Crystal & Space group & Case & Theory & Remark & VBM depth below vacuum [eV] & lab value \\
\hline
NaLiH$_4$N$_2$(010) & Fdd2 & 8.4 Å slab & PBEsol+D3(BJ) & - & 4.03 & - \\
Bi$_2$Te$_3$ & R$\bar{3}$m & two-dimensional crystal, 2-layer & DFT-LDA & - & 5.18 & Bi2Te3 (R-3m): ionisation energy = 5.3 eV (photoemission threshold) \\
Ga$_3$AsSb$_2$(100) & I$\bar{4}$m2 & 8.4 Å slab & PBE+D4 & - & 4.52 & - \\
CdHfO$_3$(001) & C2/m & 21.2 Å slab & DFT (PBE) & - & 6.15 & - \\
ordered Sn$_{0.25}$Si$_{0.25}$Ge$_{0.5}$(11$\bar{2}$0) & R3m & d$_{slab}$ = 8.2 Å, hydrogen termination & DFT (PBE) & - & 4.54 & - \\
2H-WTe$_2$ & - & two-dimensional crystal, 1 layer thick & RPBE & - & 4.48 & - \\
Na$_2$MnCl$_4$(010) & Pbam & 17.6 Å slab & DFT (PBEsol) & - & 5.16 & - \\
Sc2Sb2S3Te3 & - & sheet & DFT (PBE) & doubtful & 5.61 & - \\
SnGeSb$_2$Se$_2$Te$_3$(010) & Cm & 5.9 Å slab & rSCAN & - & 4.55 & - \\
InN & - & thin film exposing the (11$\bar{2}$0) face, thickness t ≈ 7 Å & RPBE & - & 5.22 & - \\
chalcopyrite ZnSnP$_2$(110) & - & 8.0 Å slab & HSE06@PBE & - & 5.60 & ZnSnP2 (I-42d): ionisation energy = 5.2 eV \\
In$_4$GaPAs$_4$(100) & I$\bar{4}$m2 & 6.3 Å slab & HSE06 hybrid DFT & - & 5.29 & - \\